First-principles data

DFT-LDA run on ordered Ga₀.₈Al₀.₂P(112̄0) surface (No. 160), 3.8 Å thick film finished: ionization energy = 5.67 eV
MACE-MPA-0+D3(BJ) (machine-learned potential) run on Mo₂SSe₂Te (No. 156), neutral antisite tellurium on the sulfur sublattice, (0001) biaxial strain ε = +1.6%, 24-atom cell, relative to the pure elements finished: E_form = 0.88 eV
DFT (PBEsol) run on gold sulfide Au₂S₃ (No. 43) finished: volume per atom = 20.4 Å³ per atom
DFT (PBE) run on lithium oxide Li₂O (No. 225), (110)-oriented surface, 8.2 Å thick film finished: calculated band gap E_g = 3.35 eV; vs lab value: bulk Li2O (Fm-3m): band gap = 8.0 eV